Simulation summary

- FeSi2 in P4/mmm, -2.4% biaxial strain in the (001) plane, other dimensions held: SG4 DOS near EF (about ±0.2 eV) 0.358 states/eV per atom, average Fermi velocity 2.842 10⁵ m/s, strain energy 21.55 meV/atom, mean biaxial stress (tension positive) -12.42 GPa
- GaPOSeS2 in P1: DFT-PBEsol atomic volume 21 A^3/atom
- Cu2AgAl3S6 in C2: DFT-PBEsol calculated bandgap energy 1.3 eV
- TaCo4Al5 in P4/mmm: DFT-PBEsol DOS near EF (about ±0.2 eV) 0.481 states/eV per atom, GH 113.9 GPa, E_VRH 283.7 GPa, C11 323.8 GPa, C12 111.9 GPa, C13 133.4 GPa
- Ba2ZnWO6 in Fm-3m, +1.2% biaxial strain in the (110) plane: DFT-PBEsol atomic volume 13 A^3/atom [experiment: unstrained Ba2ZnWO6 (Fm-3m): volume = 13.37 Å³/atom (diffraction)]
- In4S4TeSe in Imm2, +4.5% [010]/[001] shear strain: CHGNet 0.3.0 (machine-learned potential) strain energy 0.719 meV/atom, τ 0.170 GPa
- cubic Laves phase NbCr2, -1.6% [001] uniaxial strain: DFT-PBEsol atomic volume 13 A^3/atom [experiment: unstrained NbCr2 (Fd-3m): volume = 14.13 Å³/atom (diffraction)]
- HfMoGe in Pnma, uniaxial [010] strain of +1.5%, laterally clamped: DFT-HSE06 calculated bandgap energy 0.0 eV
- Cu2In2STe3 in C2: mBEEF directionally averaged hole effective mass (harmonic mean) 0.357 mₑ
- GaAl2PSb2 in P3m1: PET-OMAD-S (machine-learned potential) GH 29.74 GPa, E_VRH 76.16 GPa, C11 102.2 GPa, C12 37.77 GPa, C13 31.61 GPa, C33 113.8 GPa
- GaAs in P42/mnm, +2.4% equibiaxial strain in (001): r2SCAN0 calculated lowest direct bandgap 1.899 eV [experiment: unstrained GaAs (cubic, F-43m): band gap = 1.4 eV (298 K)]
- Ta2VN3 in P-62c: r2SCAN-L atomic volume 11 A^3/atom
- TiAuZn2 in P4/mmm: DFT (LDA) DOS near EF (about ±0.2 eV) 0.919 states/eV per atom, average Fermi velocity 3.656 10⁵ m/s
- Nowotny–Juza LiZnP, -3% biaxial strain in (111), no Poisson relaxation: DFT-r2SCAN avg. NN distance rNN 2.409 Å, shortest Li–neighbor distance in the first coordination shell 2.414 Å, longest Li bond length in the first coordination shell 2.440 Å
- Ti3Mo3C4N2 in P4mm: SG4 ΔHf -0.7 eV/atom
- palmierite-type Ba3V2O8: r2SCAN+D3(BJ) atomic volume 16 A^3/atom [experiment: volume = 15.88 Å³/atom (diffraction)]